trigonal In2Ag4Cl5Br (space group #156)
functional: DFT-PBE
density: 3.916 g/cm^3
average nearest-neighbor distance ⟨d_NN⟩: 2.723 Å
lattice parameter a: 4.371 Å
unit-cell parameter c: 23.54 Å
mean first-shell distance ⟨R⟩ for the In site: 3.074 Å

cubic HfS2 (hafnium disulphide) (space group #205)
functional: PBE+D3(BJ)
density: 6.621 g/cm^3
average nearest-neighbor distance ⟨d_NN⟩: 2.555 Å
lattice parameter a: 6.244 Å
minimum distance from Hf to any other atom: 2.555 Å
experimental value: HfS2 (hexagonal, P-3m1): density = 6.03 g/cm³ (theoretical density)

orthorhombic BaSn (space group #63)
functional: DFT-PBEsol
density: 5.537 g/cm^3
average nearest-neighbor distance ⟨d_NN⟩: 3.277 Å
lattice parameter a: 5.267 Å
cell length b: 12.56 Å
unit-cell parameter c: 4.642 Å
mean Sn-site bond distance (CN = 2): 2.953 Å
experimental value: a = 5.31, b = 12.485, c = 4.65 Å (on the paper's own axes)

cubic AgCo3 (space group #221)
functional: DFT-PBE
density: 9.371 g/cm^3
average nearest-neighbor distance ⟨d_NN⟩: 2.613 Å
lattice parameter a: 3.695 Å
mean Ag-site bond distance (CN = 12): 2.613 Å